PET-OMat-S (machine-learned potential) predicts that tetragonal PdPtFe₆ [#123] has a volume of 13 Å3/atom.

PET-MAD-S 1.6+D3(BJ) (machine-learned potential) gives hexagonal MoSeTe [#187] a stiffness matrix element C44 of 13.39 GPa and a VRH Poisson's ratio of 0.191.

r2SCAN meta-GGA gives hexagonal tungsten disilicide (+0.75% biaxial strain in the (10-10) plane) an energy difference ΔE with respect to the unstrained lattice of 2.482 meV per atom and an average of the two in-plane principal stresses (tension taken as positive) of 3.984 GPa.

r2SCAN meta-GGA predicts that Ta [Im-3m] has a volume of 18 Å3/atom. Experimentally, Ta (Im-3m) has a volume of 18.01 Å³/atom (diffraction).

PET-OMAD-S (machine-learned potential) gives rhombohedral Ta₂N (ditantalum nitride) [#166] a volume of 13 Å3/atom.

PW91 predicts that cubic Al₂Ba [#227] has a wavenumber of the lowest-lying optical phonon at the Brillouin zone centre (negative if imaginary) of 97.84 cm^-1.

PW91 predicts that 6H-silicon carbide (started as P63mc) (remark: doubtful: it includes the strain energy of another functional's geometry) has a ΔE relative to R3m of -642.2 meV per atom.

r2SCAN meta-GGA gives hexagonal MoAs (molybdenum monoarsenide) [#194] (remark: doubtful: it includes the strain energy of another functional's geometry) a formation energy from the elements of -0.3 eV per atom.

DFT (PBE) gives monoclinic CdPdHf₄ [#12] (-2% uniaxial strain along [010]) a unit-cell parameter a of 12.42 Å, a b-axis lattice constant of 3.178 Å, a cell length c of 6.498 Å, a crystal density of 12.50 g/cm^3, a mean nearest-neighbour distance of 2.980 Å and a min. Cd–1NN distance of 3.029 Å.

DFT-LDA predicts that rhombohedral Co₃Fe₃Si₂ [#160] (+1% biaxial strain in the (0001) plane, other dimensions held) has a mean nearest-neighbour distance of 2.373 Å, a min. Co–1NN distance of 2.364 Å and a distance from cobalt to the furthest atom in its first coordination sphere of 2.410 Å.

PBE+D3(BJ) gives trigonal ordered In₀.₇₅Ga₀.₂₅Se₀.₇₅S₀.₂₅ [#156] (+1% biaxial strain in the (0001) plane) an energy difference ΔE with respect to the unstrained lattice of 1.408 meV per atom and an average of the two in-plane principal stresses (tension taken as positive) of 0.836 GPa.

DFT (PBEsol) gives cubic SnPdSc [#216] a B0 of 105 GPa.